First-principles data

SnSi4C in Cm, No. 8 / r²SCAN / V/N: 18.8 A^3/atom
MgAlGaSnAs4 in I-4, No. 82, pressurized to 3 GPa / GGA-PBEsol / calculated lowest direct band-gap energy E_dir: 0.946 eV
Zr2N2Te in P63/mmc, No. 194, -1% equibiaxial strain in (0001) / HSE06 (remark: without LO-TO splitting) / highest-frequency Γ mode without LO–TO splitting: 614 cm-1
Mg3Cd2HgS6 in P3m1 / r²SCAN+rVV10 / V/N: 23.9 A^3/atom
Zr2RuVN4 in P3m1, No. 156, fixed Zr2NbVN4 cell / GGA-PBEsol / mean density of states in a window of roughly ±0.2 eV centred on EF: 0.529 states/eV per atom
LiAlS2 in P3m1, No. 156 / GGA-PBEsol / ΔEf: -1.25 eV/atom
gray As, -3% [11-20] uniaxial strain, lateral dimensions fixed / GAM / mean density of states in a window of roughly ±0.2 eV centred on EF: 0.097 states/eV per atom
chalcopyrite AgAlS2 / r²SCAN / V/N: 21.2 A^3/atom [experiment: volume = 20.80 Å³/atom (diffraction)]
L10 NiPd in P4/mmm, No. 123 / r²SCAN / mean density of states in a window of roughly ±0.2 eV centred on EF: 1.266 states/eV per atom / mean Fermi speed: 3.204 10⁵ m/s / spin polarization near EF: -79.38 % / maximum spin magnetic moment on a single atom: 0.966 μB
Hf3TaP in Pm-3m / GGA-PBEsol (remark: without LO-TO splitting) / highest-frequency Γ mode without LO–TO splitting: 531 cm-1
Ba2SrLu4O9 in R3, No. 146 / HSEsol / calculated electronic band gap: 4.96 eV
C2F4 in P21/c, at 4 GPa / HSE06+D3 (remark: without LO-TO splitting) / highest-frequency Γ mode without LO–TO splitting: 1978 cm-1
HfTiS4 in Pmn21, No. 31 / PBEsol+DMFT / maximum dynamically screened moment of a d shell in the paramagnetic state: 0.023 μB / maximum instantaneous local moment of a d shell: 1.461 μB
SnPtS4 in P-3m1, No. 164, pressurized to 1 GPa / HSE06+D3(BJ) / calculated lowest direct band-gap energy E_dir: 2.205 eV
BaAlSiF in P4/nmm, No. 129 / GGA-PBEsol / V/N: 21.1 A^3/atom
GeSi4C5 in Imm2 / GFN1-xTB (tight binding) (remark: doubtful) / directionally averaged hole effective mass (harmonic mean): 0.715 mₑ